Simulation summary

Formula, Symmetry, Case, Method, Remark, Result, experiment
orthorhombic ordered Ga₀.₈Al₀.₂P, "Imm2, #44", -, r2SCAN+D3(BJ), -, formation energy -0.56 eV/atom, -
trigonal ordered SnS₁.₅Te₀.₅, "P3m1, #156", "neutral S_Sn (next to 6 S), 24-atom cell", PBE+D3, -, density of states within about 0.4 eV of the Fermi level 0.281 states/eV per atom, -
trigonal Mn₂FeSSe₂, "P3m1, #156", "neutral Mn_S, 24-atom cell, from the pure elements", SevenNet-l3i5 (machine-learned potential), -, formation energy 0.52 eV, -
L10 NiPd(110), -, 9.4 Å film, DFT (r2SCAN), -, density of states within about 0.2 eV of the Fermi level 1.178 states/eV per atom; spin polarisation near the Fermi level -74.94 %; largest spin moment on one atom 1.071 μB, -
A7 Sb, -, "Sn_Sb, under +1.5% of biaxial strain in the (0001) plane, 1 in 32", PET-OMAD-S (machine-learned potential), -, substitution energy -0.03 eV, -
MgCdZnS3, P3m1, "neutral Zn vacancy, 24-atom cell, from the pure elements", DFT-PBEsol, -, formation energy 4.21 eV, -
monoclinic VPtNi, "C2/c, #15", -, WC, -, density of states within about 0.2 eV of the Fermi level 0.773 states/eV per atom, -
trigonal ordered Mg₀.₅Zn₀.₅S₀.₅Se₀.₅, "P3m1, #156", -, DFT-PBE, -, volume 23.4 Å³/atom, -
ZrO2, -, "(100) film, about 8 Å thick, with Se for the outermost O", DFT-PBEsol, -, electron affinity 4.58 eV, -
rhombohedral LaYGeI₂, "R3m, #160", -, MACE-MPA-0+D3(BJ) (machine-learned potential), -, formation energy -1.47 eV/atom, -
tetragonal MgHg₂(110), "I4/mmm, #139", 5.5 Å film, DFT-PBE, -, mean distance to the nearest neighbour 2.989 Å; distance between the film's outermost nuclei 3.122 Å; shortest distance between two atoms 2.989 Å, -
trigonal NbSnS₄, "P-3m1, #164", "Ga_Sn, 1 in 4", PBE+D3(BJ), -, substitution energy 0.09 eV, -
trigonal ordered MoS₀.₇₅Te₁.₂₅, "P3m1, #156", "neutral Oᵢ, 36-atom cell, from the pure elements", DFT-PBE, doubtful: it includes the strain energy of another functional's geometry, formation energy -0.73 eV, -
Sn4Ge2SeTe5, P3m1, -, DFT-PBE, -, lattice constant a 4.370 Å; lattice constant c 22.22 Å, -
monoclinic ordered Hf₀.₅Zr₀.₅Se₂(010), "P2₁/m, #11", 7.9 Å film, DFT (r2SCAN), -, ionization potential 5.47 eV, -
tetragonal LaSi₂NbO₈, "I-4m2, #119", -, DFT (r2SCAN), -, calculated band gap 2.71 eV, -
WS2, P63/mmc, -, DFT (LDA), -, volume 16.9 Å³/atom, volume = 17.68 Å³/atom (diffraction)
monoclinic Ti₃Nb₂CN₄, "Cm, #8", "neutral V_N (site 3 of 4), 30-atom cell, from the pure elements", WC, doubtful: it includes the strain energy of another functional's geometry, formation energy 3.03 eV, -
monoclinic AlNi, "C2/m, #12", -, MACE-MPA-0 (machine-learned potential), -, formation energy -0.48 eV/atom, "AlNi (Pm-3m): formation enthalpy = -118.5 kJ/mol, or -0.6141 eV/atom (298 K)"
hexagonal MoN, "P6₃/mmc, #194", "neutral V_N, 32-atom cell, N-rich", rVV10, doubtful: it includes the strain energy of another functional's geometry, formation energy 1.02 eV, -
hexagonal MoAsI, "P6₃mc, #186", "neutral I_Mo, 24-atom cell, from the pure elements", PET-MAD-S 1.6 (machine-learned potential), doubtful: it includes the strain energy of another functional's geometry, formation energy 3.17 eV, -
orthorhombic ordered Hf₀.₅Zr₀.₅Ge, "Pmmn, #59", -, DFT-PBE, -, lattice constant a 3.967 Å; lattice constant b 7.629 Å; lattice constant c 5.069 Å; density 8.982 g/cm³; mean distance to the nearest neighbour 2.754 Å; shortest distance between two atoms 2.751 Å, -
trigonal YScAlN₃(11-20), "P3m1, #156", 9.5 Å film, hybrid DFT (HSE06), -, calculated smallest direct gap 2.128 eV, -
monoclinic In₂AlP₃(010), "Cc, #9", 12.2 Å film, DFT-PBEsol, -, ionization potential 5.40 eV, -